Calculations on Cu3Au-type SnPt3 with DFT-HSE06 yield a density of states within about 0.4 eV of the Fermi level of 0.221 states/eV per atom.

With HSEsol, we obtain for CoNiAlSi2 [P2/c] (2 + 2 superlattice) a density of states within about 0.4 eV of the Fermi level of 0.153 states/eV per atom.

Calculations on MnCuNaTeSe [P3m1] (3/3 superlattice) with BEEF-vdW yield a largest spin moment on one atom of 4.267 μB.

With DFT-PBEsol, we obtain for SnSc4GeS2 [P2/m] (1/1 superlattice) a formation energy of -1.34 eV per atom.

Calculations on NbAs2 [C2/m] with rVV10 (remark: doubtful: it includes the strain energy of another functional's geometry) yield a formation energy of -0.41 eV per atom.

Calculations on NbTe2 [P-6m2] with rVV10 yield a volume of 27.8 Å³ per atom. As measured, NbTe2 (C2/m) has a volume of 26.20 Å³/atom (diffraction).

With DFT-r2SCAN, we obtain for Pt2Ni2Ti [P2/c] (2/2 superlattice) a density of 13.53 g/cm³, a mean distance to the nearest neighbour of 2.590 Å, a lattice constant a of 11.04 Å, a lattice constant b of 5.361 Å, a lattice constant c of 4.644 Å and a β of the conventional cell of 97.25 °.

With PET-OMAD-S (machine-learned potential), we obtain for Al2Pd4NbTi [P-6m2] (1/1 superlattice) a bulk modulus of 165 GPa.

Calculations on IrCd2Sn2 [P4/nbm] (2 + 2 superlattice) with DFT-PBEsol yield a volume of 23.2 Å³ per atom.

Calculations on Ga2Pt2NiTi [Amm2] with DFT-PBEsol yield a density of states within about 0.4 eV of the Fermi level of 0.662 states/eV per atom and a highest zone-centre vibration of the computed cell of 259.4 cm⁻¹.

With DFT-r2SCAN, we obtain for SnPtBaGe2 [I4mm] a lattice constant a of 4.732 Å, a lattice constant c of 10.50 Å, a density of 8.426 g/cm³, a mean distance to the nearest neighbour of 2.772 Å and a mean distance from Sn to its 5 nearest neighbours of 2.822 Å.

With DFT-r2SCAN, we obtain for Cu2NaKSe2 [P-3m1] a hole mass (harmonic mean over directions) of 0.199 m_e, a shear modulus (Hill average) of 24.68 GPa, a Young's modulus (Hill average) of 61.76 GPa, an elastic constant C11 of 116.7 GPa, an elastic constant C12 of 45.04 GPa and an elastic constant C13 of 16.48 GPa.

With LAK, we obtain for NbIr3 [P63/mmc] (remark: doubtful: it includes the strain energy of another functional's geometry) a formation energy of -0.71 eV per atom.

With mBEEF, we obtain for Ni4Ti [R-3m] a net magnetic moment of 0.40 μB per atom.

With DFT-PBEsol, we obtain for Cr4CoNiB4 [Pmmn] (2 + 2 superlattice) a formation energy of -0.44 eV per atom.

Calculations on a sheet of SnAsSe3 (two layers, turned 180°, Se over a deeper Se) with DFT-r2SCAN yield a density of states within about 0.2 eV of the Fermi level of 0.510 states/eV per atom.